DFT results

PBEsol gives Hg2 La1 [No. 191] a cell volume per atom of 25.3 Å³/atom. Measurements on it find a volume of 25.83 Å³/atom (diffraction).
PBE predicts that S1 Se1 Sn2 [No. 25] has a cell length a of 4.197 Å, a b-axis lattice constant of 5.966 Å, a c of 4.297 Å, a calculated density of 5.378 g cm⁻³, a mean distance to the closest neighbouring atom of 2.855 Å and a smallest first-neighbour distance of tin of 2.776 Å.
r2SCAN predicts that NaLiNb2O6 [R3] (-0.8% uniaxial strain along [0001]) has a cell volume per atom of 11.3 Å³/atom.
LDA gives SiGe [P-3m1] (-4.5% uniaxial strain along [0001]) a cell volume per atom of 19.9 Å³/atom.
LDA gives a sheet of LiGaI4 (lithium tetraiodogallate) a valence band maximum below the vacuum level of 6.08 eV.
rev-vdW-DF2 gives cubic perovskite PTO (at 2.5 GPa) a cell volume per atom of 12.1 Å³/atom. Experimentally, PbTiO3 (P4mm) at ambient pressure has a volume of 12.62 Å³/atom (298 K, diffraction).
PBEsol predicts that Ge1 Si9 [No. 82] (-2.4% biaxial strain in the (001) plane) has a relative change in the (001) interplanar spacing of 1.874 %.
LDA gives a sheet of Ge1 S2 Se2 Sn1 (remark: doubtful) an electron affinity χ of 6.03 eV.
MS2 predicts that Cd4 S2 Se1 Te1 [No. 8] has a cell volume per atom of 28.1 Å³/atom.
HSE06 gives Mg1 Se1 Te1 Zn1 [No. 25] a computed band gap of 2.23 eV.
PBE gives Al4 As1 P3 [No. 38] (-1% biaxial strain in the (001) plane) a static εr of 10.6.
LDA predicts that NaI [Fm-3m] (+2.4% biaxial strain in the (001) plane) has a cell volume per atom of 32.0 Å³/atom. Experiment gives unstrained NaI (Fm-3m) a volume of 33.90 Å³/atom (diffraction).
HSE06@PBE predicts that Bi1 O6 Sr2 Ta1 [No. 25] has a computed Eg (direct) of 3.235 eV.
PET-OMat-S+D3(BJ) (machine-learned potential) predicts that Al1 As2 Ga2 P1 [No. 44] (+1.2% uniaxial strain along [001]) has an energy difference ΔE with respect to the unstrained lattice of 0.707 meV per atom and an axial stress under uniaxial loading (tensile positive) of 0.896 GPa.
WC predicts that Mg1 Pt1 [No. 198] (-1.5% biaxial strain in the (001) plane) has a N(E) within ~0.2 eV of EF of 0.397 states/eV per atom.
PBEsol gives Fe9 Pt1 Sn2 [No. 65] (+2.4% uniaxial strain along [100]) a magnetization M of 1.78 μB/atom.
HSE03 gives cubic PbZrO3 [Pm-3m] a computed Eg (direct) of 3.295 eV.
r2SCAN predicts that Cl3 P1 Sr3 [No. 221] has a harmonic mean of the directional hole effective masses of 0.446 m_0.
PBE predicts that Be1 Cd1 S3 Zn1 [No. 156] has an elastic modulus C13 of 42.31 GPa, an elastic modulus C33 of 147.5 GPa, an elastic modulus C44 of 24.71 GPa, a νH of 0.316, a polycrystalline longitudinal elastic wave velocity vl of 5.150 km/s and a S-wave velocity of the polycrystalline material of 2.674 km/s.
vdW-DF-cx gives kotulskite (PdTe) [P63/mmc] a N(E) within ~0.2 eV of EF of 0.496 states/eV per atom and an average band velocity magnitude at EF of 5.908 10⁵ m/s.
PET-OMat-S (machine-learned potential) predicts that C2 In1 V1 [No. 160] has a formation energy per atom of 0.65 eV per atom.
PBE gives Ge1 Pd1 Pt1 [No. 6] (-0.8% biaxial strain in the (010) plane) a computed band gap of 0.00 eV.
PET-MAD-S 1.6+D3(BJ) (machine-learned potential) gives HfPtS4 [P2/m] (+1.5% biaxial strain in the (100) plane) a cell volume per atom of 20.8 Å³/atom.
PBE+D3(BJ) gives PtS2 (platinum(IV) sulfide) [No. 164] (+3% uniaxial strain along [1-100]) (remark: doubtful: differences from other cells or methods may come from unequal k-meshes, smearings or other settings) a wavenumber of the lowest-lying optical phonon at the Brillouin zone centre (negative if imaginary) of 280.6 1/cm.
r2SCAN0+D4 predicts that As2 Ga5 P3 [No. 160] has a computed Eg (direct) of 2.662 eV. Experimentally, GaP0.6As0.4 (alloy, F-43m) has a smallest direct gap of 2.16 eV (polycrystal, 1e+17 carriers per cm³, 300 K, electroreflectance).
PBEsol predicts that Ba2GaSbO6 [P4/mmm] has a calculated density of 7.090 g cm⁻³, a mean distance to the closest neighbouring atom of 2.139 Å, a cell length a of 4.009 Å, a c of 8.192 Å and an average distance from the Ga site to its 6 nearest neighbors of 2.049 Å.
MS2 gives Mo1 O9 S2 [No. 65] a N(E) within ~0.4 eV of EF of 0.196 states/eV per atom.
SevenNet-0+D3(BJ) (machine-learned potential) predicts that Be4 Cd1 Se5 [No. 119] has a GH of 25.66 GPa, an E_Hill of 68.27 GPa, an elastic modulus C11 of 113.2 GPa, an elastic modulus C12 of 31.95 GPa, an elastic modulus C13 of 53.62 GPa and an elastic modulus C33 of 99.09 GPa.
PBE gives B2 In1 N3 [No. 156] a formation energy per atom of -0.04 eV per atom.
PBEsol predicts that Cd1 S2 Zn1 [No. 156] (-1% uniaxial strain along [0001]) has a cell length a of 3.945 Å, a c of 19.36 Å, a calculated density of 4.619 g cm⁻³, a mean distance to the closest neighbouring atom of 2.376 Å, a smallest first-neighbour distance of zinc of 2.308 Å and a longest Zn–neighbour distance in the first coordination sphere of 2.377 Å.
PBE predicts that InGaZnO4 (IGZO) [No. 160] (+0.8% uniaxial strain along [11-20]) has a mean lateral strain ε_lat of -0.273 %.
PBE+D3(BJ) gives In3GaTeSe3 [P3m1] (+2.4% biaxial strain in the (0001) plane, other dimensions held) an energy difference ΔE with respect to the unstrained lattice of 8.254 meV per atom and a half-trace of the in-plane stress tensor (compression negative) of 1.789 GPa.